First-principles data

formula; space group; case; functional; result; experimental value
SiSe2 (silicon(IV) selenide); P-3m1; -; HSE06+D3; calculated band gap 1.04 eV; SiSe2 (phase not stated): band gap 2.4 eV
NbCuO3; R3c; -; r²SCAN+U; bulk elastic modulus 171 GPa; -
Sc2C (discandium carbide); R-3m; -; r2SCAN; cell volume per atom 17.7 Å³/atom; -
TiHfPb2O6; R3m; -; HSE06; "clamped-ion dielectric permittivity ε(∞) 5.64; min ω_opt(Γ) 35 cm-1; highest zone-centre phonon wavenumber with the longitudinal-optical (LO) correction 821 cm-1"; -
Sn7CeO16; Fmmm; -; HSE06; net spin moment 0.00 μB per atom; -
SrIr2As2; P4/nmm; (100) surface; r2SCAN; work function Φ 3.71 eV; -
Zn2AsBr; I-42d; -; HSE06+D3; E_f -0.44 eV per atom; -
InSb2; P-3m1; -; r2SCAN; "modulus of elasticity in shear 20 GPa; Young's modulus of elasticity 53 GPa"; -
W3Gd2Ba6O18; R-3; -; r2SCAN; "theoretical density 7.52 g/cc; formation energy ΔEcp relative to the most competing phases -13 meV per atom; cohesive energy per atom 6.38 eV per atom"; -
CsCl-type CoFe; -; (210) facet; r2SCAN; surface energy σ 2.94 J m⁻²; -
CuFe; P4/mmm; -; OFR2; "maximum local magnetic moment 2.71 Bohr magnetons; μ_0M_s 1.39 T; abs(P(EF)) 55 %; FM stabilisation energy against the most favourable competing order 45 meV per magnetic atom"; "Fe0.5Cu0.5 (alloy, Fm-3m): ordered moment 2.35 μB (for Fe, low-temperature saturation magnetization); CuFe (alloy, Fm-3m): saturation moment per atom 1.162 μB (0 K, saturation magnetization)"
Al5ZnAs6; P31m; (10-10) facet; r2SCAN; work function Φ 5.74 eV; -
Ba3LaB3O9; R-3; temperature: 300; r2SCAN; κph ∥ c (300 K, BTE, r2SCAN) 0.94 W/(m·K); -
Mg2SnO4 (magnesium orthostannate); Fd-3m; temperature: 300; Boltzmann equation in PET-MAD, on a structure that the potential relaxed and DFT didn't; "coherence (tunnelling) conductivity normalised to total κL at 300 K (BTE, MLIP force constants) 5.15 %; Γ_4ph/Γ_total of heat-carrying modes (300 K, BTE, ML potential) 2.2 %; cutoff MFP giving half of the total lattice thermal conductivity at 300 K by the BTE with a machine-learned force field 90.0 nm; a-axis lattice thermal conductivity at 300 K (BTE, machine-learned potential) 24.03 W/(m·K); MLIP-based phonon thermal conductivity in the b direction at 300 K from Boltzmann transport theory 24.03 W/(m·K); c-axis lattice thermal conductivity at 300 K from the Boltzmann transport equation with a machine-learned potential 24.03 W/(m·K)"; -
K2Se5 (dipotassium pentaselenide); P2_12_12_1; -; r²SCAN+rVV10; "calculated Kane energy EP of the lowest direct interband transition 0.00 eV; calculated energy of the absorption threshold above the fundamental gap 0.16 eV"; -
Au4CaBa; P6/mmm; -; Ziman's formula (on r²SCAN's electron-phonon coupling, with PBEsol's spin-orbit correction); phonon-limited TCR at 300 K (r2SCAN, including any SOC correction) 0.338 % per K; -